MgS₂ (R3̄m, #166) | r²SCAN | cell volume per atom: 20.5 Å^3/atom
Lu2SiSe (P4/mmm) | MS-B86bl | cell volume per atom: 22.6 Å^3/atom
In₅As₄Sb (I4̄m2, #119), +2.4% uniaxial strain along [001] | WC | cell volume per atom: 30.0 Å^3/atom
Co₄Ti₃ZrSi₄ (I4mm, #107) | PBEsol | cell volume per atom: 13.4 Å^3/atom
GaNi₄Sc (Cmmm, #65) | HSE06 | cell volume per atom: 13.1 Å^3/atom
InLiCs₂Cl₆ (P3̄m1, #164), +1.5% uniaxial strain along [1-100] | vdW-DF-cx | cell volume per atom: 28.4 Å^3/atom; vs lab value: unstrained InLiCs2Cl6 (R-3m): volume = 28.02 Å³/atom (diffraction)
AlTaF₆ (Fm3̄m, #225) | r²SCAN+SOC | cell volume per atom: 23.9 Å^3/atom
osmium monoboride (OsB) (P6̄m2, #187) | r²SCAN | cell volume per atom: 10.3 Å^3/atom
AlV₂O (P6₃/mmc, #194) | r²SCAN | cell volume per atom: 11.3 Å^3/atom
cubic FeBaO₃ (Pm3̄m, #221), +2.4% biaxial strain in the (111) plane | PBEsol | cell volume per atom: 12.1 Å^3/atom; vs lab value: unstrained FeBaO3 (R3m): volume = 13.08 Å³/atom (293 K, diffraction)
ZnCu₃Y₂ (Cm, #8) | MACE-MPA-0 (machine-learned potential) | cell volume per atom: 18.7 Å^3/atom
NbWSe2Te2 (P3m1) | SCAN+rVV10 | cell volume per atom: 23.7 Å^3/atom